Calculated properties

Formula & Symmetry & System & Functional & Remark & Result & expt. \\
\hline
A15 Mo$_3$Ge & Pm$\bar{3}$n & - & PET-OMAD-S (machine-learned potential) & - & E$_{form}$ -0.21 eV/atom & formation enthalpy -21 kJ/mol \\
AlB2-type HfB$_2$ & - & applied [1$\bar{1}$00]–[11$\bar{2}$0] shear of +3% & GGA-PBEsol & - & total EPC strength λ 0.124; electronic mean free path at T = 300 K 48.19 nm & - \\
white tin (Sn) & - & - & GGA-PBE & - & D(E) averaged from about 0.2 eV below to about 0.2 eV above E$_F$ 0.455 states/eV per atom; average band velocity magnitude at E$_F$ 13.17 10⁵ m/s & - \\
D022 TiAl$_3$ & - & - & MACE-MPA-0 (machine-learned potential) & - & V/N 15.6 Å³ per atom & - \\
CdSe & P6$_3$/mmc & - & r²SCAN & doubtful: it includes the strain energy of another functional's geometry & E$_{form}$ -0.61 eV/atom & CdSe (hexagonal, P63mc): formation enthalpy -144.8 kJ/mol (298 K) \\
PdZnF$_6$ & R$\bar{3}$ & - & PET-OMAD-S (machine-learned potential) & without LO-TO splitting & maximum zone-center phonon frequency (no LO-TO splitting) 570 cm⁻¹ & - \\
cubic perovskite CsHgF$_3$ & - & at a pressure of 5 GPa & GGA-PBE & - & calculated energy band gap 0.82 eV & - \\
half-Heusler TiNiGe & - & - & GGA-PBEsol & - & elastic tensor component C$_{44}$ 99.94 GPa; Hill-averaged Poisson ratio 0.262; polycrystalline P-wave velocity 6.421 km/s; v$_t$ (polycrystal) 3.645 km/s; θ$_D$ from the mean sound velocity 493.9 K & - \\
half-Heusler HfPtGe & F$\bar{4}$3m & biaxial ε$_∥$ = +2%, (110) plane & GGA-PBEsol & - & polycrystalline P-wave velocity 4.265 km/s; v$_t$ (polycrystal) 2.214 km/s; θ$_D$ from the mean sound velocity 274.3 K & - \\
K2Te & Fm-3m & +2% uniaxial strain along [001] & SCAN & doubtful & direction-averaged hole mass m$_h$ (harmonic mean) 5.807 mₑ & - \\
zinc-blende CdS & - & biaxial ε$_∥$ = -2.25%, (111) plane & GGA-PBE & - & calculated energy band gap 1.02 eV & unstrained CdS (cubic, F-43m): band gap 2.5 eV (direct) \\
wurtzite ZnTe & - & - & bond-order (force field) & - & bulk elastic modulus 59 GPa & ZnTe (F-43m): bulk modulus 50 GPa \\
wurtzite BP & - & - & GW (G₀W₀@PBE) & - & calculated energy band gap 1.72 eV & BP (zinc blende, F-43m): band gap 2.0 eV \\
hcp Y & P63/mmc & - & GGA-PBEsol & doubtful & average band velocity magnitude at E$_F$ 2.651 10⁵ m/s & - \\
Hf2Au & I4/mmm & - & GGA-PBEsol & - & V/N 19.7 Å³ per atom & volume 20.19 Å³/atom (diffraction) \\
BeTe & F-43m & +1.6% biaxial strain in the (001) plane & GGA-PBEsol & - & calculated lowest direct band-gap energy E$_{dir}$ 3.475 eV & unstrained BeTe (F-43m): smallest direct gap 4.1 eV (298 K) \\